Simulation summary

Compound  Symmetry  Case  Method  Remark  Result  observed
Mo₂SSe₃  -  two-dimensional structure, +1.5% uniaxial strain along a shortest lattice vector  HSE06@PBE  -  theoretical minimum direct band gap 2.077 eV  -
MoCrO₆  #6  -  PBE+D3(BJ)  -  formation enthalpy -1.76 eV per atom  -
Pt  Fm-3m  -  r²SCAN  -  average volume per atom 15.4 Å³/atom  volume = 15.09 Å³/atom (diffraction)
CoPd₃SiGe₃  #6  -  GGA-PBEsol  -  calculated density 8.828 g/cm3; mean NN distance 2.404 Å; a 5.602 Å; lattice parameter b 3.411 Å; lattice constant c 6.144 Å; conventional unit cell angle β 90.30 degrees  -
BiI3-type arsenic triiodide  -  on the lattice of SbI3  HSE06@PBE  -  theoretical minimum direct band gap 2.808 eV  -
ZrPtSe₄  #164  -  vdW-DF-cx  -  theoretical energy gap 0.00 eV  -
VMnFe₄  #186  -  GGA-PBEsol  doubtful  formation enthalpy -0.01 eV per atom  -
YIn₂GaN₄  #25  -  GGA-PBE  -  average volume per atom 12.8 Å³/atom  -
magnesium sulfide  #216  -  r²SCAN  -  Voigt-Reuss-Hill Poisson ratio ν_VRH 0.343; speed of sound (longitudinal, polycrystalline) 6.543 km s⁻¹; polycrystalline transverse sound velocity 3.201 km s⁻¹; Debye temperature (elastic) 378.0 K  -
B₂NP  #8  -1.2% uniaxial strain along [001]  r²SCAN+rVV10  -  strain energy 2.023 meV per atom; uniaxial stress (tension positive) -5.273 GPa  -
lithium indium telluride  #115  -  revPBE  -  minimum optical phonon frequency ω_min at the Γ point (imaginary modes negative) 47.36 cm^-1  -
HfSi₂O₆  #21  -1.6% biaxial strain in the (100) plane  PBE0  -  theoretical energy gap 7.34 eV  -
Si₂SnGe  #115  -  MACE-MPA-0 (machine-learned potential)  -  average volume per atom 24.5 Å³/atom  -
L12 Ag3Mg  Pm-3m  -  GGA-PBE  -  minimum optical phonon frequency ω_min at the Γ point (imaginary modes negative) 96.01 cm^-1  -
Ti₂SiGe  #47  +1% biaxial strain in the (001) plane  PET-OMat-S (machine-learned potential)  -  strain energy 2.374 meV per atom; average in-plane normal stress (+ tensile, − compressive) 2.408 GPa  -
In₂ClBr  #123  -  GGA-PBEsol  -  harmonic mean of the directional hole effective masses 0.253 m0  -
MnSbTe₃  #12  -  rev-vdW-DF2  doubtful  average DOS within approximately ±0.2 eV of the Fermi level 0.379 states/eV per atom  -
Ni  Fm-3m  started as fcc  MACE-MPA-0 (machine-learned potential)  -  average volume per atom 10.9 Å³/atom  volume = 10.94 Å³/atom (293 K, diffraction)
KRbAl₂Ge₂O₈  #143  +3% biaxial strain in the (0001) plane, other dimensions held  GGA-PBEsol  -  strain energy 8.963 meV per atom; average in-plane normal stress (+ tensile, − compressive) 3.119 GPa  -
Re₄Ag  #139  -  DFT-LDA  -  theoretical energy gap 0.00 eV  -
Au2AgAl  P-6m2  at 0.5 GPa  DFT-LDA  -  a 3.931 Å; lattice constant c 16.60 Å; calculated density 11.86 g/cm3; mean NN distance 2.635 Å; mean distance d_avg of the 6 nearest atoms from the Al site 2.643 Å  -
cobalt aluminide  #10  -  GGA-PBE  -  theoretical energy gap 0.00 eV  CoAl (Pm-3m): band gap = 0 eV (metallic, no gap)
Mn₂PtNiSb₂  #189  -  GGA-PBEsol  -  net magnetization 1.20 μ_B/atom  -
Ru₄Sn₃Si  #146  -  r²SCAN  -  average volume per atom 16.3 Å³/atom  -